First-principles data

formula & symmetry & system & method & remark & result & measured \\
\hline
cubic perovskite SrSnO3 & - & - & WC & - & G_H 93.70 GPa; Hill-averaged Young's modulus 234.3 GPa; elastic constant C11 307.8 GPa; elastic constant C12 80.52 GPa; elastic constant C44 82.34 GPa & - \\
tetragonal ZrTiPd2Sn2 & P-4m2 & P = 4 GPa & PET-MAD-S 1.6 (machine-learned potential) & without LO-TO splitting & maximum zone-center phonon frequency (no LO-TO splitting) 237 cm⁻¹ & - \\
monoclinic Ti3TaNb2C6 & P2/m & - & DFT-r2SCAN & - & density of states within about 0.4 eV of the Fermi energy 0.281 states/eV per atom & - \\
tetragonal CsGaRe2O6 & P4/mmm & (001)-plane biaxial strain: -2% & DFT-PBEsol & - & strain perpendicular to the (001) plane 0.771 % & - \\
cubic CsSnBr3 & Pm-3m & - & DFT-HSE06 & - & calculated E_g 1.3 eV & - \\
rhombohedral Li2SnWTe6 & R3 & - & PET-OMat-S (machine-learned potential) & without LO-TO splitting & maximum zone-center phonon frequency (no LO-TO splitting) 277 cm⁻¹ & - \\
M-type LuTaO4 & - & P = 5 GPa & DFT-r2SCAN & - & mean atomic volume 12 Å^3/atom & LuTaO4 (P2/c) at ambient pressure: volume = 11.92 Å³/atom (diffraction) \\
monoclinic Hf3ZrO8 & C2/m & (001) in-plane biaxial strain of -3%, no out-of-plane cell relaxation & DFT-PBE & - & hole effective mass (harmonic mean over directions) 2.423 m_e; energy relative to the unstrained structure 37.50 meV per atom; direction-averaged in-plane stress σ_ip (positive for tension) -16.14 GPa & - \\
ZnO & P42/mnm & at 4.5 GPa & SevenNet-l3i5 (machine-learned potential) & - & mean atomic volume 13 Å^3/atom & ZnO (P63mc) at ambient pressure: volume = 11.80 Å³/atom (diffraction) \\
cubic MoCu2Al & F-43m & - & DFT-PBE & - & mean atomic volume 14 Å^3/atom & - \\
SiSSe & P3m1 & +1.5% shear strain between [1-100] and [0001] & revPBE+D3 & - & calculated E_g 0.7 eV & - \\
orthorhombic AuCuSn2 & Pmma & +1.5% shear, axes [100] and [001] & DFT-PBEsol & - & average nearest-neighbor distance ⟨d_NN⟩ 2.668 Å; minimum first-shell distance around Au 2.664 Å; longest Au–X distance (X = first-shell neighbor) 2.924 Å & - \\